Simulation summary

[HISS] PbSnO3 (Fd-3m), at 2 GPa: DOS within ~0.4 eV of EF = 0.299 states/eV per atom
[DFT (LDA)] MoIrCo5Al (Amm2, #38): DOS within ~0.2 eV of EF = 1.201 states/eV per atom
[PBEsol+DMFT] Zr4VC4 (I4/m, #87): computed energy band gap = 0.00 eV
[DFT-PBEsol] CsPtF6 (R-3m, #166): bulk elastic modulus = 16 GPa
[DFT (LDA)] InS (P63/mmc, #194), 8 GPa: computed energy band gap = 0.98 eV; vs measured: InS (Pnnm) at ambient pressure: band gap = 1.9 eV (single crystal, 300 K, optical measurements)
[LC-ωPBE] Cd4OS3 (Pmn21, #31): computed energy band gap = 6.71 eV
[r²SCAN+rVV10] GaBNSb (P3m1), at 3 GPa: computed energy band gap = 0.00 eV
[HSE06+D3] C2H4N2S2 (P21/c, #14): computed direct band gap = 3.224 eV, hole effective mass (harmonic mean over directions) = 1.643 m0
[DFT-PBEsol] K5HBr4 (R-3m, #166): me* = 0.40 m0
[DFT-PBEsol] BaCrO4 (I41/a, #88), -0.5% uniaxial deformation along [100] (remark: doubtful): hole effective mass (harmonic mean over directions) = 2.320 m0
[r²SCAN+rVV10] fcc Ar (Fm-3m, #225): me* = 0.54 m0; vs measured: electron mass = 0.5 m_e (solid, from Wannier series of Xe impurity, impurity exciton spectra)
[rev-vdW-DF2] In3B3N4P2 (Amm2, #38): DOS within ~0.4 eV of EF = 0.196 states/eV per atom
[MACE-MPA-0+D3(BJ) (machine-learned potential)] LaAuO2 (P2/c): lowest Γ-point phonon frequency excluding acoustic modes (imaginary reported as negative) = 12.30 cm-1
[r²SCAN+rVV10] PbAt2 (P63mc, #186): hole effective mass (harmonic mean over directions) = 0.563 m0
[HISS] HfZrTi2S4Se4 (C2/m, #12): computed direct band gap = 0.824 eV
[DFT-HSE06] polar orthorhombic ZrO2, shear strain of +1.5% between the [010] and [100] directions: computed energy band gap = 5.54 eV; vs measured: unstrained ZrO2 (phase not stated): band gap = 5.8 eV
[DFT-HSE06] CoNi3Cu4 (I4/mmm, #139), 15 GPa: net spin moment = 0.46 μB per atom
[rMS-RPBEl] TaMo3Rh2Co2 (Fmm2, #42): DOS within ~0.2 eV of EF = 0.714 states/eV per atom
[DFT-PBEsol] Cs2Sr2PAs (P4mm, #99): formation energy from the elements = -0.78 eV/atom
[optB88-vdW] Co3NiAl2 (Cm, #8): net spin moment = 0.32 μB per atom
[r²SCAN+rVV10] C2As2F12N2Te4 (P21/c, #14) (remark: doubtful): hole effective mass (harmonic mean over directions) = 4.146 m0
[DFT-HSE06] RhGeS (P21/c, #14): computed direct band gap = 0.758 eV
[DFT-r2SCAN] SbTeSe3 (P21/m, #11): reflectivity R(λ = 589 nm) = 37.71 %, index of refraction n for 589 nm light = 2.537, optical constant k at λ = 589 nm = 1.945, index of refraction n for 193 nm light = 1.263, optical constant k at λ = 193 nm = 1.566
[rev-vdW-DF2] CS2 (Pnma, #62) (remark: doubtful): me* = 1.39 m0